Volume: calculated and measured

BaNpO2(PO4)·H2O (P21/c)
- lab: 13.16 Å³/atom (diffraction)
- calculated, r2SCAN+U: 13.06 Å³/atom
- calculated, r²SCAN: 13.04 Å³/atom

LuIrSi (Pnma)
- lab: 16.97 Å³/atom (diffraction)
- calculated, r²SCAN: 17 Å³/atom
- calculated, PBE: 17.27 Å³/atom
- calculated, r2SCAN+rVV10: 16.84 Å³/atom

Ca2Al(SO4)2ClF2·4H2O (I4/m)
- lab: 11.24 Å³/atom (diffraction)
- calculated, r²SCAN: 11.09 Å³/atom

KY(SeO3)2 (Pnma)
- lab: 16.55 Å³/atom (298 K, diffraction)
- calculated, r²SCAN: 16.77 Å³/atom